First-principles data

DFT-r2SCAN predicts that Cs2CrV2O8 [Pba2] has a net magnetic moment μ of 0.15 μB per atom. DFT (LDA) predicts that nickel niobium oxide (NiNbO3) [R-3c] has a net magnetic moment μ of 0.20 μB per atom. DFT-PBEsol gives the Nb-Mn-Al compound Nb2Mn3Al [P4/mmm] a net magnetic moment μ of 0.26 μB per atom. TM gives Ba2CoOsO6 [Fm-3m] a net magnetic moment μ of 0.42 μB per atom. DFT-HSE06 gives Co2PtFe4 [I4mm] a net magnetic moment μ of 2.31 μB per atom. DFT-r2SCAN predicts that the Fe-Rh-In compound FeRh2In [Pm-3m] has a net magnetic moment μ of 1.13 μB per atom. PBEsol+SOC gives magnesium vanadium oxide (MgVO2) [C2/m] a net magnetic moment μ of 0.00 μB per atom. vdW-DF-cx predicts that Li2NiBr5 [Cm] has a net magnetic moment μ of 0.00 μB per atom. DFT-r2SCAN gives Al2CuO4 spinel (+0.5% uniaxial strain along [111]) a net magnetic moment μ of 0.14 μB per atom. HISS predicts that OsS2Cl12 [C2/m] has a net magnetic moment μ of 0.13 μB per atom. DFT-r2SCAN gives Ni4CoSn [C2/m] a net magnetic moment μ of 0.51 μB per atom. DFT-PBEsol predicts that iron bismuth oxide (FeBi2O6) [Pnnm] (at 20 GPa) has a net magnetic moment μ of 0.06 μB per atom. B3LYP gives nickel platinum fluoride (NiPtF6) [R-3] a net magnetic moment μ of 0.25 μB per atom. In experiments on NiPtF6 (R-3), the saturation moment per atom is 0.136 μB (LiSbF6 type, 4.2 K, magnetization vs 1/H). PBEsol+SOC predicts that C38-type AlGeMn (-2.25% biaxial strain in the (001) plane) has a net magnetic moment μ of 0.63 μB per atom. When AlGeMn (P4/nmm) is measured, the net moment is 0.567 μB/atom (extrapolated to 0 K, by magnetisation measurements, on a single crystal). r2SCAN+D3(BJ) gives F6NO2Pt [Cmmm] a net magnetic moment μ of 0.10 μB per atom. r2SCAN+rVV10 predicts that CuSiF6 [P-31c] has a net magnetic moment μ of 0.12 μB per atom. DFT-r2SCAN predicts that ordered InFeS0.5Te1.5 [P3m1] has a net magnetic moment μ of 0.75 μB per atom. DFT (LDA) predicts that magnesium manganese selenide (MgMnSe2) [P-4m2] (at 3 GPa) has a net magnetic moment μ of 1.25 μB per atom. WC predicts that magnesium manganese mercury telluride (MgMn2Hg2Te5) [Cm] (on the lattice of MgCd2Hg2Te5) has a net magnetic moment μ of 1.00 μB per atom. DFT (LDA) predicts that sodium molybdenum indium fluoride (NaMoIn2F6) [P4/mmm] (P4/mmm order with 67% unlike pairs) has a net magnetic moment μ of 0.30 μB per atom. SCAN+rVV10 gives GeMnO2 [Cmc21] (+2% biaxial strain in the (010) plane, other dimensions held) a net magnetic moment μ of 0.00 μB per atom. DFT-r2SCAN gives lanthanum chromium aluminum oxide (La2CrAlO6) [P4/mmm] (remark: not the ground state) a net magnetic moment μ of 0.30 μB per atom. MS-PBEl gives the La-Mn-Ti-Pb compound LaMnTiPb2 [I-4m2] (remark: not the ground state; doubtful) a net magnetic moment μ of 0.40 μB per atom. DFT (LDA) gives Cr2BiTe6 [P-31m] (spins alternating (0001) planes) a net magnetic moment μ of 0.00 μB per atom. LDA+U predicts that C2CuF6O6S2 [P-1] (-0.5% uniaxial strain along [010]) has a net magnetic moment μ of 0.06 μB per atom. BEEF-vdW predicts that CrSe2Te4W2 [P3m1] (spins alternating (10-10) planes) has a net magnetic moment μ of 0.00 μB per atom. HSEsol gives barium manganese osmium oxide (BaMnOsO6) [P312] (-4.5% biaxial strain in the (0001) plane) a net magnetic moment μ of 0.33 μB per atom. PBEsol+SOC predicts that uranium molybdenum sulfide (UMo6S8) [R-3] (+3% biaxial strain in the (10-10) plane) has a net magnetic moment μ of 0.11 μB per atom. DFT (LDA) predicts that MnMoIr6 [P-6m2] (spins 120° spiral) has a net magnetic moment μ of 0.00 μB per atom. rev-vdW-DF2 predicts that manganese iron sulfide (MnFeS2) [P-4m2] (-1% biaxial strain in the (001) plane) (remark: not the ground state; doubtful: a reported test of magnetic order or of stability may not show what is said of it) has a net magnetic moment μ of 0.31 μB per atom. DFT-r2SCAN gives CrZnO2 [R-3m] (on the lattice of MoZnO2) a net magnetic moment μ of 0.60 μB per atom. BEEF-vdW predicts that hafnium zirconium manganese germanide (HfZrMn3Ge4) [Fmm2] has a net magnetic moment μ of 0.56 μB per atom.